Computed values

With PBEsol, we obtain for VW3 (Cmmm) a volume of 15.0 Å³ per atom.
With SevenNet-0 (machine-learned potential), we obtain for HfGeN2 (No. 123) a volume of 11.8 Å³ per atom.
With revPBE, we obtain for PtPdNi2Si4 (Pm) a volume of 14.0 Å³ per atom.
With PET-OMat-S (machine-learned potential), we obtain for Hf3WO8 (Amm2) a volume of 11.0 Å³ per atom.
With rSCAN, we obtain for HfTaN2 (No. 187) (at 6 GPa) a volume of 10.8 Å³ per atom.
With PBE, we obtain for anatase TiO2 (No. 141) a volume of 11.7 Å³ per atom. In the lab, it shows a volume of 11.17 Å³/atom (diffraction).
Calculations on W3MoGe2Si6 (No. 12) (-3% biaxial strain in the (100) plane) with PBE yield a volume of 13.4 Å³ per atom.
Calculations on Cs2CuNbSe4 (Fddd) with PET-OMAD-S (machine-learned potential) yield a volume of 32.4 Å³ per atom. Experimentally, it has a volume of 33.39 Å³/atom (293 K, diffraction).
With r2SCAN, we obtain for rock-salt AgCl (No. 225) (at 4 GPa) a volume of 19.9 Å³ per atom. Measurements on AgCl (Fm-3m) at ambient pressure find a volume of 21.33 Å³/atom (diffraction).
Calculations on TiSi (No. 216) with LDA yield a volume of 22.7 Å³ per atom.
Calculations on beta-NaFeO2-type ZnGeN2 with PBE+D3 yield a volume of 11.7 Å³ per atom. In the lab, ZnGeN2 (Pna21) shows a volume of 11.40 Å³/atom (diffraction).
With r2SCAN, we obtain for C (Fd-3m) (-1.5% biaxial strain in the (001) plane) a volume of 5.5 Å³ per atom. When unstrained C (Fd-3m) is measured, the volume is 5.67 Å³/atom (diffraction).
With r2SCAN, we obtain for InCu3O2 (No. 51) (at 16 GPa) a volume of 12.0 Å³ per atom.
Calculations on CsBiO3 (No. 221) with PBEsol yield a volume of 16.4 Å³ per atom.
Calculations on TiGeO4 (No. 216) with MACE-MPA-0 (machine-learned potential) yield a volume of 23.1 Å³ per atom.
Calculations on Pd2CoNiGe2Si2 (No. 6) with MACE-MPA-0 (machine-learned potential) yield a volume of 14.1 Å³ per atom.
With revPBE+D3(BJ), we obtain for ilmenite-type MgGeO3 (No. 148) (at 1.5 GPa) a volume of 9.9 Å³ per atom. Experimentally, MgGeO3 (R-3) at ambient pressure has a volume of 9.67 Å³/atom (diffraction).
Calculations on MnP-type PdSi (Pnma) (+3% biaxial strain in the (010) plane) with PET-OMat-S (machine-learned potential) yield a volume of 15.1 Å³ per atom. Measurements on unstrained PdSi (Pnma) find a volume of 14.51 Å³/atom (diffraction).
Calculations on Mg2PCl (P-6m2) with r2SCAN yield a volume of 22.5 Å³ per atom.
Calculations on LiBiO3 (No. 167) (-3% biaxial strain in the (0001) plane) with SevenNet-l3i5 (machine-learned potential) yield a volume of 12.2 Å³ per atom.
Calculations on ZrMo5N6 (No. 12) (+2% biaxial strain in the (010) plane) with PBEsol yield a volume of 10.4 Å³ per atom.
With PBEsol, we obtain for ZrTi3V2N6 (No. 25) (+0.8% biaxial strain in the (001) plane) a volume of 9.6 Å³ per atom.
With MACE-MPA-0 (machine-learned potential), we obtain for SrSc2NbO6 (No. 155) a volume of 13.1 Å³ per atom.
Calculations on Rb2PtCl4 (No. 123) with PBEsol yield a volume of 32.1 Å³ per atom.
With PBE, we obtain for CuSO4 (No. 216) a volume of 20.5 Å³ per atom. Measurements on CuSO4 (Pnma) find a volume of 11.36 Å³/atom (diffraction).
With MACE-MPA-0 (machine-learned potential), we obtain for NaCrO2 (No. 12) (-4.5% biaxial strain in the (001) plane) (remark: doubtful) a volume of 10.1 Å³ per atom.
Calculations on YInN2 (No. 166) (at 4.5 GPa) with PBEsol yield a volume of 13.0 Å³ per atom.
Calculations on zinc-blende AlAs (at 3 GPa) with GFN1-xTB (tight binding) yield a volume of 20.9 Å³ per atom. Experimentally, AlAs (F-43m) at ambient pressure has a volume of 22.67 Å³/atom (diffraction).
Calculations on TaNbO5 (No. 71) with AM05 yield a volume of 13.8 Å³ per atom.
With PET-OMAD-S (machine-learned potential), we obtain for ZrTi3O8 (P-4m2) (-3.6% biaxial strain in the (110) plane) a volume of 11.6 Å³ per atom.
Calculations on CdZnSeTe (No. 160) with PET-MAD-S 1.6 (machine-learned potential) yield a volume of 28.7 Å³ per atom.
With PBEsol, we obtain for SiGe (No. 6) a volume of 21.4 Å³ per atom.